Relaxed structures from a DFT study of interstitial Mo in LaAlO3 (R-3c)

They can include metastable forms and reference structures, such as a clean host or a free molecule. Learned potentials proposed many of the starting structures, and made any amorphous part.

A periodic cell (Al16La16MoO48, charge +6), relaxed in DD-RSH-CAM:
81
Lattice="-5.3688 3.0997 8.7405 -5.3688 -3.0997 -8.7405 0 -6.1993 8.7405" pbc="T T T"
La -5.369 -3.051 -5.513
O -6.738 -2.382 -3.356
O -4.029 -2.363 -3.381
O -5.447 -4.675 -3.175
Al -5.349 -3.034 -2.28
La -2.703 -1.626 -1.251
O -5.441 -1.474 -1.254
La -5.266 -6.238 -1.171
La -8.075 -1.339 -1.167
O -4.052 -3.767 -1.091
O -6.718 -3.827 -0.99
Al -2.705 -4.624 -0.021
O -4.029 -0.879 0.934
O -4.09 -5.45 0.999
O -9.409 -0.877 0.996
O -6.729 -0.879 1.009
O -1.372 -0.871 0.954
O -5.388 -7.824 1.149
O -6.856 -5.602 1.124
La -5.248 -3.017 1.121
O -8.065 -3.233 1.192
O -2.701 -3.172 1.177
Al -5.316 -6.177 2.162
Al -2.705 -1.567 2.157
Al -8.074 -1.387 2.167
O -2.716 0.073 3.126
O -8.08 0.174 3.099
O -5.447 -4.522 3.155
La -5.409 0.051 3.226
O -6.808 -6.859 3.253
O -4.077 -6.856 3.304
La -2.702 -4.647 3.259
O -9.4 -2.163 3.335
O -4.063 -2.216 3.259
O -1.357 -2.218 3.27
O -6.755 -2.153 3.357
La -8.066 -4.088 3.605
Al -2.705 -7.698 4.299
Al -5.33 -3.03 4.369
Al -0.077 -3.034 4.367
Al -2.704 1.523 4.417
La -2.702 -1.52 5.247
O -6.739 0.735 5.349
La -5.368 -6.156 5.423
O -4.02 -3.901 5.363
O -1.38 -3.9 5.377
O -4.03 0.724 5.405
O -2.698 -6.254 5.476
O -8.062 -6.2 5.517
O -9.434 -3.845 5.467
O -6.707 -3.841 5.474
La -8.076 -1.392 5.512
O -5.313 -1.575 5.57
Al -2.704 -4.674 6.403
Al -5.428 0.066 6.463
Al -8.073 -4.619 6.576
O -5.354 1.626 7.49
O -4.067 -5.36 7.575
O -1.346 -5.358 7.583
La -5.52 -3.14 7.573
O -8.078 -3.01 7.564
O -2.71 -2.975 7.563
O -6.736 -0.668 7.64
O -9.398 -5.344 7.668
O -6.756 -5.341 7.68
O -4.071 -0.724 7.77
Mo -2.705 -1.465 8.637
Al -10.698 -6.217 8.685
Al -5.451 -6.218 8.684
La -2.711 -5.16 9.445
O -6.685 -2.352 9.73
La -8.075 -4.594 9.81
O -5.372 -4.727 9.889
O -3.927 -2.49 9.876
La -5.523 0.085 9.864
Al -5.465 -3.075 10.903
Al -2.709 -3.15 10.991
O -5.353 -1.425 11.896
O -6.711 -3.76 12.032
O -3.975 -3.753 12.005
La -5.409 -3.054 14.163

A periodic cell (Al16La16MoO48, charge +5, net moment 1 μB), relaxed in DD-RSH-CAM:
81
Lattice="-5.3688 3.0997 8.7405 -5.3688 -3.0997 -8.7405 0 -6.1993 8.7405" pbc="T T T"
La -5.375 -3.062 -5.5
O -6.724 -2.37 -3.401
O -4.031 -2.379 -3.377
O -5.435 -4.684 -3.18
Al -5.386 -3.044 -2.256
La -2.704 -1.63 -1.255
O -5.422 -1.438 -1.279
La -5.283 -6.21 -1.174
La -8.076 -1.413 -1.162
O -4.046 -3.76 -1.08
O -6.718 -3.734 -1.066
Al -2.705 -4.628 -0.018
O -4.028 -0.895 0.922
O -1.372 -0.887 0.943
O -4.084 -5.471 0.994
O -9.407 -0.901 0.982
O -6.729 -0.903 0.996
O -6.828 -5.645 1.128
La -5.271 -3.031 1.085
O -5.38 -7.852 1.182
O -8.065 -3.244 1.226
O -2.7 -3.19 1.195
Al -5.316 -6.182 2.164
Al -2.705 -1.575 2.163
Al -8.074 -1.406 2.161
O -5.441 -4.51 3.137
O -2.716 0.089 3.098
O -8.08 0.174 3.086
La -5.404 0.04 3.242
O -6.81 -6.836 3.273
O -4.076 -6.846 3.319
La -2.703 -4.639 3.263
O -9.399 -2.16 3.343
O -4.062 -2.203 3.267
O -1.36 -2.205 3.281
O -6.758 -2.151 3.366
La -8.066 -4.093 3.614
Al -2.705 -7.701 4.304
Al -5.326 -3.03 4.36
Al -0.08 -3.034 4.357
Al -2.704 1.536 4.408
La -2.702 -1.498 5.301
La -5.372 -6.161 5.433
O -4.02 -3.909 5.353
O -1.38 -3.907 5.367
O -6.737 0.72 5.351
O -4.043 0.735 5.359
O -2.698 -6.26 5.499
O -8.063 -6.21 5.544
O -9.44 -3.858 5.465
O -6.702 -3.855 5.473
La -8.075 -1.389 5.518
O -5.323 -1.584 5.567
Al -2.705 -4.659 6.412
Al -5.393 0.057 6.487
Al -8.074 -4.628 6.592
O -8.078 -2.996 7.547
O -2.711 -2.975 7.535
O -5.374 1.663 7.463
O -4.07 -5.337 7.586
O -1.344 -5.334 7.594
La -5.502 -3.111 7.569
O -9.401 -5.323 7.687
O -6.754 -5.321 7.7
O -6.743 -0.66 7.651
O -4.073 -0.626 7.698
Al -10.694 -6.212 8.687
Al -5.455 -6.214 8.686
Mo -2.706 -1.494 8.671
La -2.712 -5.167 9.45
O -6.688 -2.372 9.723
La -8.075 -4.602 9.803
La -5.5 0.071 9.828
O -5.379 -4.755 9.922
O -3.951 -2.534 9.88
Al -5.464 -3.081 10.905
Al -2.706 -3.151 10.987
O -5.359 -1.414 11.878
O -6.711 -3.751 12.046
O -3.971 -3.731 12.023
La -5.405 -3.059 14.174

A periodic cell (Al16La16MoO48, charge +4, net moment 2 μB), relaxed in DD-RSH-CAM:
81
Lattice="-5.3688 3.0997 8.7405 -5.3688 -3.0997 -8.7405 0 -6.1993 8.7405" pbc="T T T"
La -5.384 -3.067 -5.499
O -6.725 -2.396 -3.409
O -4.036 -2.389 -3.381
O -5.434 -4.705 -3.163
Al -5.399 -3.051 -2.248
La -2.704 -1.629 -1.256
O -5.431 -1.426 -1.291
La -5.318 -6.201 -1.177
O -6.724 -3.705 -1.083
O -4.048 -3.747 -1.071
La -8.081 -1.455 -1.139
Al -2.705 -4.627 -0.022
O -4.028 -0.901 0.906
O -1.372 -0.893 0.93
O -4.087 -5.483 0.981
O -9.413 -0.882 0.978
O -6.721 -0.879 0.998
La -5.31 -3.028 1.064
O -5.383 -7.863 1.202
O -6.833 -5.706 1.16
O -2.698 -3.199 1.205
O -8.056 -3.169 1.296
Al -8.074 -1.418 2.148
Al -5.316 -6.182 2.165
Al -2.704 -1.569 2.158
O -5.45 -4.49 3.104
O -2.716 0.119 3.066
O -8.084 0.185 3.07
La -5.395 0.038 3.243
O -6.798 -6.83 3.328
O -4.074 -6.829 3.326
La -2.702 -4.629 3.25
O -4.064 -2.185 3.269
O -1.362 -2.187 3.289
O -9.406 -2.133 3.369
O -6.755 -2.124 3.395
La -8.068 -4.073 3.578
Al -2.704 -7.7 4.303
Al -5.329 -3.03 4.35
Al -0.079 -3.032 4.348
Al -2.704 1.525 4.431
O -4.029 -3.944 5.308
O -1.373 -3.936 5.328
La -2.706 -1.51 5.348
O -6.733 0.707 5.344
O -4.045 0.712 5.348
La -5.378 -6.161 5.438
O -2.694 -6.272 5.513
O -9.441 -3.876 5.453
O -6.7 -3.873 5.461
La -8.076 -1.395 5.522
O -8.064 -6.241 5.588
O -5.323 -1.606 5.58
Al -2.706 -4.64 6.404
Al -5.38 0.049 6.496
Al -8.073 -4.627 6.591
O -5.377 1.682 7.447
O -8.081 -2.978 7.526
O -2.725 -3.031 7.453
O -4.081 -5.349 7.576
O -1.334 -5.338 7.589
La -5.463 -3.097 7.563
O -9.405 -5.297 7.7
O -6.749 -5.294 7.714
O -6.747 -0.647 7.654
O -4.077 -0.58 7.686
Al -10.696 -6.204 8.685
Al -5.455 -6.208 8.682
Mo -2.699 -1.523 8.707
La -2.714 -5.148 9.418
O -6.678 -2.383 9.705
La -8.075 -4.605 9.792
La -5.46 0.072 9.8
O -5.363 -4.759 9.937
O -3.933 -2.575 9.915
Al -5.459 -3.079 10.905
Al -2.7 -3.188 11.033
O -5.352 -1.394 11.846
O -6.71 -3.736 12.048
O -3.977 -3.723 12.072
La -5.4 -3.057 14.18

A periodic cell (Al16La16MoO48, charge +3, net moment 1 μB), relaxed in DD-RSH-CAM:
81
Lattice="-5.3688 3.0997 8.7405 -5.3688 -3.0997 -8.7405 0 -6.1993 8.7405" pbc="T T T"
La -5.33 -3.127 -5.404
O -5.262 -4.571 -3.319
O -4.099 -2.1 -3.312
O -6.758 -2.321 -3.143
Al -5.358 -3.096 -2.2
La -2.42 -1.37 -1.371
O -3.802 -3.715 -1.265
La -5.374 -6.205 -1.104
O -6.651 -4.056 -1.058
La -8.123 -1.562 -1.101
O -5.295 -1.717 -0.879
Mo -4.087 -2.643 0.434
O -2.216 -2.913 0.82
O -5.156 -7.556 0.946
O -3.824 -0.688 0.895
O -4.04 -4.73 0.991
O -8.226 -3.035 0.982
O -9.366 -0.689 1.091
O -6.871 -5.608 1.17
O -6.668 -0.753 1.237
O -1.233 -0.503 1.281
La -6.117 -3.481 1.589
Al -8.158 -1.468 2.222
Al -2.522 -1.43 2.207
Al -5.48 -6.342 2.273
O -4.04 -2.493 2.6
O -3.956 -6.834 3.148
O -6.679 -7.259 3.247
La -2.688 -4.612 3.201
O -9.473 -2.383 3.205
O -1.389 -2.317 3.323
O -8.193 -0.018 3.346
La -5.377 -0.016 3.265
La -8.311 -4.757 3.402
O -5.622 -4.793 3.448
O -6.847 -2.335 3.444
O -2.861 -0.108 3.411
Al -0.034 -3.078 4.383
Al -2.7 1.502 4.391
Al -5.469 -3.153 4.506
O -5.149 -1.501 5.228
O -7.964 -6.133 5.346
O -2.513 -6.118 5.323
O -3.964 -3.831 5.284
O -9.385 -3.876 5.439
La -8.062 -1.549 5.446
O -6.712 0.722 5.43
La -5.399 -6.215 5.466
La -2.642 -1.547 5.507
O -4.053 0.931 5.537
O -1.313 -3.735 5.56
O -6.684 -3.767 5.685
Al -2.681 -4.616 6.476
Al -5.323 -0.065 6.497
Al -8.067 -4.675 6.588
O -4.087 -5.496 7.424
O -9.41 -5.576 7.522
O -6.587 -1.071 7.457
O -3.98 -0.817 7.543
O -6.744 -5.56 7.66
O -1.33 -5.398 7.654
La -5.331 -3.171 7.673
O -2.82 -3.187 7.674
O -5.415 1.462 7.745
O -8.229 -3.21 7.772
Al -7.889 -1.633 8.62
Al -5.361 -6.205 8.718
Al -2.791 -1.641 8.661
Al -10.694 -6.144 8.764
O -5.264 -4.653 9.731
La -8.015 -4.718 9.83
La -2.698 -4.663 9.801
O -6.774 -2.398 9.837
O -4.116 -2.253 9.837
La -5.286 -0.002 9.809
Al -5.406 -3.143 10.893
O -6.675 -4.044 11.914
O -4.008 -3.868 11.987
O -5.472 -1.612 12.08
Al -8.055 -4.61 13.033
La -5.351 -3.098 14.172

A periodic cell (Al16La16MoO48, charge +2, net moment 4 μB), relaxed in DD-RSH-CAM:
81
Lattice="-5.3688 3.0997 8.7405 -5.3688 -3.0997 -8.7405 0 -6.1993 8.7405" pbc="T T T"
La -5.357 -3.105 -5.447
Al -5.383 -6.17 -4.359
Al -8.025 -1.577 -4.365
O -5.335 -4.611 -3.317
O -4.106 -2.19 -3.32
O -6.821 -2.401 -3.179
Al -5.411 -3.124 -2.25
La -2.2 -1.242 -1.464
O -3.905 -3.909 -1.243
La -5.348 -6.18 -1.082
La -8.046 -1.554 -1.084
O -5.494 -1.526 -1.115
O -6.597 -3.994 -0.99
Mo -4.02 -2.324 0.009
O -5.334 -7.703 1.045
O -1.442 -0.653 1.007
O -4.165 -5.294 1.063
O -8.118 -3.082 1.094
O -2.546 -3.123 1.132
O -6.827 -0.675 1.057
O -9.516 -0.818 1.21
O -6.887 -5.507 1.257
O -4.135 -0.739 1.26
La -5.841 -3.406 1.481
Al -5.365 -6.274 2.223
Al -8.117 -1.505 2.218
Al -2.629 -1.524 2.267
O -3.906 -6.906 3.181
O -1.218 -2.247 3.196
La -2.679 -4.641 3.272
O -3.933 -2.457 3.338
O -6.68 -2.247 3.302
O -8.116 -0.015 3.315
La -5.371 -0.001 3.305
O -2.704 -0.036 3.333
O -6.579 -7.135 3.355
La -8.167 -4.69 3.389
O -5.458 -4.717 3.396
O -9.311 -2.423 3.358
Al -5.359 -3.101 4.463
O -8.009 -6.167 5.428
O -2.581 -6.13 5.362
O -1.461 -3.712 5.402
O -5.293 -1.532 5.443
O -4.097 0.874 5.399
La -5.36 -6.205 5.486
O -6.818 -3.747 5.46
La -8.037 -1.547 5.453
La -2.682 -1.543 5.464
O -6.728 0.7 5.455
O -9.497 -3.934 5.562
O -4.134 -3.941 5.577
Al -2.675 -4.572 6.535
Al -5.291 -0.043 6.539
Al -8.028 -4.639 6.594
O -1.152 -5.34 7.499
O -3.893 -0.73 7.547
O -6.582 -5.343 7.563
O -3.874 -5.553 7.695
O -9.235 -5.53 7.736
O -8.083 -3.141 7.716
La -5.364 -3.096 7.655
O -2.706 -3.143 7.713
O -6.581 -0.872 7.7
O -5.29 1.535 7.663
Al -5.409 -6.116 8.746
Al -2.746 -1.59 8.723
Al -10.662 -6.157 8.775
Al -7.999 -1.631 8.751
La -8.044 -4.651 9.842
La -2.692 -4.667 9.839
O -5.325 -4.607 9.781
O -4.174 -2.217 9.762
La -5.362 0.006 9.841
O -6.827 -2.404 9.934
Al -5.38 -3.108 10.903
O -3.912 -3.813 11.936
O -6.591 -4 12.037
O -5.399 -1.581 12.069
Al -8.05 -4.646 13.035
La -5.24 -3.058 14.108

A periodic cell (Al16La16MoO48, charge +1, net moment 3 μB), relaxed in DD-RSH-CAM:
81
Lattice="-5.3688 3.0997 8.7405 -5.3688 -3.0997 -8.7405 0 -6.1993 8.7405" pbc="T T T"
La -5.37 -3.111 -5.458
Al -8.033 -1.576 -4.377
O -5.31 -4.593 -3.358
O -4.094 -2.177 -3.301
O -6.806 -2.392 -3.212
Al -5.409 -3.123 -2.247
La -2.209 -1.252 -1.486
O -3.943 -3.953 -1.243
La -5.356 -6.174 -1.079
O -6.641 -4.024 -1.061
La -8.053 -1.563 -1.092
O -5.545 -1.53 -1.121
Mo -4.027 -2.326 -0.002
O -5.293 -7.695 1.018
O -8.128 -3.052 1.037
O -4.138 -5.305 1.099
O -2.51 -3.123 1.118
O -6.815 -0.648 1.092
O -1.413 -0.628 1.058
O -6.877 -5.532 1.208
O -9.498 -0.796 1.192
O -4.112 -0.7 1.241
La -5.846 -3.401 1.483
Al -5.368 -6.28 2.211
Al -8.125 -1.503 2.21
Al -2.645 -1.53 2.244
O -3.934 -6.926 3.191
La -2.698 -4.638 3.248
O -1.249 -2.261 3.209
O -6.61 -7.163 3.297
O -9.341 -2.457 3.303
O -3.961 -2.476 3.298
O -6.708 -2.236 3.325
O -8.166 -0.035 3.327
La -5.372 -0.015 3.284
La -8.162 -4.691 3.358
O -5.485 -4.745 3.419
O -2.744 -0.06 3.355
Al -0.021 -3.076 4.373
Al -5.365 -3.099 4.456
O -2.57 -6.106 5.319
O -7.984 -6.146 5.387
O -1.445 -3.689 5.441
O -5.257 -1.518 5.41
O -6.715 0.683 5.413
O -4.082 0.904 5.435
La -5.356 -6.214 5.49
O -9.488 -3.929 5.538
O -4.12 -3.926 5.547
O -6.801 -3.72 5.495
La -8.051 -1.538 5.454
La -2.684 -1.543 5.455
Al -2.686 -4.571 6.527
Al -5.298 -0.049 6.528
Al -8.036 -4.641 6.581
O -1.177 -5.319 7.529
O -3.925 -0.756 7.545
O -3.916 -5.547 7.638
O -6.613 -5.354 7.573
La -5.371 -3.104 7.648
O -6.608 -0.905 7.646
O -9.263 -5.561 7.678
O -8.119 -3.166 7.734
O -2.761 -3.157 7.72
O -5.295 1.5 7.7
Al -5.406 -6.129 8.735
Al -8.017 -1.623 8.742
Al -2.755 -1.593 8.709
Al -10.668 -6.159 8.77
O -5.304 -4.586 9.744
La -2.699 -4.678 9.817
La -8.052 -4.648 9.83
O -4.16 -2.191 9.8
La -5.37 0.011 9.83
O -6.81 -2.399 9.905
Al -5.387 -3.111 10.897
O -3.936 -3.823 11.94
O -6.622 -4.032 11.983
O -5.44 -1.606 12.091
Al -8.058 -4.653 13.023
La -5.261 -3.06 14.12

A periodic cell (Al16La16MoO48, net moment 2 μB), relaxed in DD-RSH-CAM with forces of up to 0.12 eV/Å left:
81
Lattice="-5.3688 3.0997 8.7405 -5.3688 -3.0997 -8.7405 0 -6.1993 8.7405" pbc="T T T"
La -5.37 -3.112 -5.459
O -5.318 -4.59 -3.374
O -4.093 -2.192 -3.304
O -6.806 -2.398 -3.228
Al -5.402 -3.119 -2.238
La -2.355 -1.315 -1.377
O -3.963 -4.031 -1.271
O -5.584 -1.485 -1.181
La -5.353 -6.176 -1.085
O -6.652 -4.019 -1.081
La -8.046 -1.564 -1.088
Mo -4.027 -2.326 -0.002
O -5.301 -7.697 1.012
O -8.089 -3.054 1.037
O -4.119 -5.333 1.105
O -6.802 -0.643 1.093
O -1.402 -0.634 1.078
O -6.856 -5.504 1.206
O -2.469 -3.167 1.177
O -9.486 -0.8 1.182
O -4.091 -0.621 1.268
La -5.7 -3.339 1.374
Al -5.372 -6.262 2.206
Al -8.101 -1.525 2.201
Al -2.652 -1.534 2.235
O -3.94 -6.934 3.201
La -2.693 -4.637 3.249
O -1.248 -2.255 3.225
O -6.617 -7.152 3.288
La -8.127 -4.676 3.329
O -9.336 -2.465 3.293
O -3.961 -2.461 3.301
O -6.697 -2.261 3.297
O -8.15 -0.044 3.332
La -5.372 -0.02 3.278
O -5.481 -4.732 3.397
O -2.736 -0.062 3.37
Al -5.371 -3.099 4.43
Al -0.018 -3.079 4.372
Al -2.668 1.526 4.365
O -2.573 -6.12 5.342
O -7.977 -6.145 5.385
O -1.437 -3.7 5.45
O -5.273 -1.508 5.406
O -6.726 0.709 5.441
O -4.087 0.912 5.445
La -5.361 -6.214 5.489
O -9.486 -3.925 5.539
O -4.114 -3.918 5.537
O -6.799 -3.723 5.487
La -8.051 -1.533 5.459
La -2.684 -1.541 5.456
Al -2.683 -4.589 6.531
Al -5.322 -0.028 6.536
Al -8.039 -4.642 6.577
O -1.199 -5.348 7.532
O -3.935 -5.52 7.633
O -6.623 -5.34 7.581
La -5.371 -3.106 7.649
O -6.621 -0.909 7.645
O -3.938 -0.753 7.556
O -9.28 -5.567 7.662
O -8.111 -3.181 7.741
O -2.754 -3.154 7.726
O -5.334 1.502 7.7
Al -5.397 -6.136 8.732
Al -8.026 -1.616 8.746
Al -2.736 -1.577 8.723
Al -10.687 -6.174 8.755
O -5.312 -4.571 9.737
La -2.701 -4.675 9.824
La -8.052 -4.647 9.829
O -4.143 -2.186 9.816
La -5.376 0.012 9.827
O -6.8 -2.412 9.897
Al -5.385 -3.11 10.901
O -3.937 -3.828 11.939
O -6.624 -4.029 11.991
O -5.446 -1.608 12.093
Al -8.052 -4.653 13.048
La -5.297 -3.075 14.148

A periodic cell (Al16La16MoO48, charge -1, net moment 1 μB), relaxed in DD-RSH-CAM:
81
Lattice="-5.3688 3.0997 8.7405 -5.3688 -3.0997 -8.7405 0 -6.1993 8.7405" pbc="T T T"
La -5.377 -3.11 -5.457
Al -8.039 -1.566 -4.377
O -5.325 -4.594 -3.373
O -4.103 -2.205 -3.324
O -6.807 -2.396 -3.233
Al -5.398 -3.116 -2.229
La -2.334 -1.335 -1.39
O -3.965 -4.044 -1.28
O -5.593 -1.477 -1.193
La -5.355 -6.165 -1.073
O -6.667 -4.018 -1.1
La -8.044 -1.567 -1.087
Mo -4.027 -2.326 -0.001
O -5.295 -7.704 1.022
O -8.124 -3.043 1.022
O -4.1 -5.361 1.101
O -6.807 -0.643 1.092
O -1.387 -0.635 1.097
O -6.851 -5.535 1.178
O -2.461 -3.176 1.19
O -9.485 -0.791 1.187
O -4.089 -0.609 1.277
La -5.719 -3.318 1.387
Al -5.365 -6.262 2.202
Al -8.106 -1.515 2.201
Al -2.657 -1.537 2.226
O -3.942 -6.943 3.194
La -2.704 -4.636 3.243
O -1.248 -2.257 3.23
O -6.617 -7.143 3.288
La -8.093 -4.666 3.308
O -9.335 -2.462 3.295
O -3.951 -2.447 3.322
O -6.702 -2.224 3.33
O -8.162 -0.033 3.316
La -5.371 -0.021 3.279
O -5.448 -4.743 3.414
O -2.729 -0.058 3.37
Al -5.364 -3.095 4.437
Al -0.015 -3.087 4.374
O -2.606 -6.108 5.323
O -7.981 -6.143 5.383
O -1.438 -3.709 5.45
O -5.261 -1.519 5.422
O -6.721 0.671 5.407
O -4.088 0.909 5.443
La -5.35 -6.217 5.495
O -9.489 -3.926 5.541
O -4.113 -3.909 5.543
O -6.795 -3.73 5.483
La -8.052 -1.531 5.459
La -2.677 -1.542 5.454
Al -2.689 -4.59 6.536
Al -5.317 -0.038 6.537
Al -8.043 -4.644 6.571
O -3.954 -5.49 7.637
O -6.631 -5.341 7.585
O -1.203 -5.316 7.559
O -6.616 -0.91 7.646
O -3.938 -0.762 7.551
O -9.284 -5.561 7.665
O -8.101 -3.178 7.734
La -5.373 -3.111 7.653
O -2.759 -3.147 7.716
O -5.299 1.49 7.716
Al -5.392 -6.147 8.732
Al -8.031 -1.605 8.745
Al -2.737 -1.578 8.715
Al -10.686 -6.174 8.763
O -5.322 -4.574 9.744
La -2.699 -4.687 9.811
La -8.05 -4.64 9.825
O -4.139 -2.191 9.813
La -5.379 0.014 9.825
O -6.792 -2.411 9.893
Al -5.38 -3.108 10.907
O -3.935 -3.826 11.937
O -6.628 -4.022 11.995
O -5.442 -1.609 12.095
Al -8.059 -4.657 13.042
La -5.33 -3.086 14.17

A periodic cell (Al16La16MoO48, charge -2), relaxed in DD-RSH-CAM:
81
Lattice="-5.3688 3.0997 8.7405 -5.3688 -3.0997 -8.7405 0 -6.1993 8.7405" pbc="T T T"
La -5.394 -3.117 -5.444
Al -8.037 -1.567 -4.376
O -5.327 -4.596 -3.374
O -4.098 -2.211 -3.326
O -6.799 -2.411 -3.248
Al -5.364 -3.098 -2.178
La -2.359 -1.349 -1.376
O -3.966 -4.107 -1.31
O -5.638 -1.437 -1.234
La -5.349 -6.16 -1.074
O -6.674 -4.015 -1.104
La -8.041 -1.567 -1.088
Mo -4.027 -2.326 0
O -5.293 -7.709 1.025
O -8.121 -3.044 1.024
O -4.093 -5.38 1.105
O -6.806 -0.646 1.097
O -1.379 -0.639 1.102
O -6.844 -5.538 1.169
O -2.416 -3.216 1.232
O -9.482 -0.797 1.178
O -4.088 -0.545 1.307
La -5.696 -3.303 1.373
Al -5.362 -6.263 2.2
Al -2.69 -1.554 2.175
Al -8.105 -1.512 2.198
O -3.946 -6.941 3.203
La -2.705 -4.634 3.24
O -1.256 -2.242 3.246
O -6.623 -7.135 3.283
La -8.074 -4.657 3.297
O -9.338 -2.462 3.288
O -3.957 -2.441 3.324
O -6.704 -2.221 3.335
O -8.167 -0.032 3.313
La -5.368 -0.022 3.277
O -5.448 -4.742 3.412
O -2.726 -0.056 3.371
Al -5.359 -3.093 4.436
Al -0.017 -3.085 4.373
O -2.605 -6.109 5.325
O -7.968 -6.15 5.392
O -5.256 -1.521 5.425
La -2.66 -1.535 5.442
O -6.719 0.668 5.403
O -4.086 0.908 5.448
La -5.35 -6.218 5.498
O -9.483 -3.935 5.528
O -4.107 -3.911 5.533
O -6.789 -3.736 5.482
O -1.43 -3.716 5.457
La -8.055 -1.532 5.461
Al -2.692 -4.589 6.538
Al -5.318 -0.041 6.539
Al -8.041 -4.645 6.573
O -3.963 -5.472 7.631
O -6.638 -5.324 7.606
O -1.212 -5.314 7.569
O -6.616 -0.906 7.641
O -3.94 -0.755 7.558
O -9.294 -5.559 7.658
O -8.098 -3.183 7.732
La -5.385 -3.12 7.665
O -2.763 -3.143 7.713
O -5.301 1.492 7.713
Al -5.367 -6.192 8.734
Al -8.056 -1.56 8.744
Al -2.733 -1.576 8.713
Al -10.691 -6.176 8.765
O -5.325 -4.568 9.744
La -2.704 -4.693 9.811
La -8.039 -4.631 9.812
O -4.13 -2.192 9.82
La -5.382 0.013 9.824
O -6.786 -2.43 9.873
Al -5.382 -3.107 10.905
O -3.939 -3.817 11.949
O -6.634 -4.018 11.995
O -5.456 -1.603 12.086
Al -8.064 -4.66 13.042
La -5.349 -3.095 14.18

A periodic cell (Al16La16MoO48, charge +2, net moment 2 μB), relaxed in DD-RSH-CAM with forces of up to 0.11 eV/Å left:
81
Lattice="-5.3688 3.0997 8.7405 -5.3688 -3.0997 -8.7405 0 -6.1993 8.7405" pbc="T T T"
La -5.359 -3.105 -5.467
Al -8.036 -1.574 -4.375
O -5.29 -4.599 -3.351
O -4.1 -2.175 -3.298
O -6.804 -2.379 -3.204
Al -5.429 -3.135 -2.28
La -2.193 -1.239 -1.498
O -3.937 -3.878 -1.204
La -5.367 -6.189 -1.084
O -6.639 -4.029 -1.072
La -8.072 -1.562 -1.089
O -5.495 -1.575 -1.065
Mo -4.026 -2.325 -0.003
O -5.286 -7.695 1.02
O -8.124 -3.054 1.037
O -4.131 -5.297 1.098
O -2.56 -3.078 1.062
O -6.807 -0.639 1.092
O -1.416 -0.624 1.069
O -6.873 -5.533 1.203
O -9.492 -0.792 1.188
O -4.117 -0.775 1.201
La -5.863 -3.415 1.498
Al -5.367 -6.282 2.211
Al -8.123 -1.503 2.208
Al -2.625 -1.518 2.277
O -3.938 -6.927 3.193
O -1.25 -2.274 3.2
O -6.614 -7.165 3.292
La -2.696 -4.646 3.265
O -9.343 -2.456 3.296
O -3.954 -2.478 3.295
O -6.709 -2.238 3.325
O -2.765 -0.054 3.348
O -8.168 -0.033 3.325
La -5.383 -0.008 3.295
La -8.171 -4.694 3.362
O -5.49 -4.746 3.417
Al -0.018 -3.079 4.372
Al -5.363 -3.099 4.456
O -2.564 -6.106 5.321
O -7.984 -6.146 5.386
O -1.44 -3.687 5.446
La -8.04 -1.545 5.442
O -5.255 -1.52 5.413
O -6.714 0.686 5.413
O -4.08 0.903 5.441
La -5.358 -6.205 5.473
O -9.481 -3.932 5.528
O -4.116 -3.924 5.544
O -6.796 -3.721 5.5
La -2.695 -1.548 5.465
Al -2.687 -4.57 6.527
Al -5.3 -0.05 6.53
Al -8.037 -4.642 6.578
O -1.182 -5.32 7.534
O -3.931 -0.76 7.55
O -3.923 -5.555 7.64
O -6.616 -5.37 7.568
La -5.361 -3.098 7.64
O -6.615 -0.914 7.646
O -9.268 -5.559 7.672
O -8.136 -3.157 7.722
O -2.768 -3.157 7.718
O -5.299 1.501 7.701
Al -5.422 -6.095 8.734
Al -8.001 -1.657 8.744
Al -2.755 -1.593 8.707
Al -10.668 -6.159 8.771
La -8.061 -4.655 9.838
La -2.688 -4.663 9.821
O -5.287 -4.595 9.756
O -4.155 -2.193 9.806
La -5.351 0.009 9.827
O -6.807 -2.382 9.91
Al -5.386 -3.11 10.9
O -6.627 -4.031 11.978
O -3.942 -3.82 11.95
O -5.439 -1.606 12.092
Al -8.06 -4.653 13.022
La -5.251 -3.058 14.116
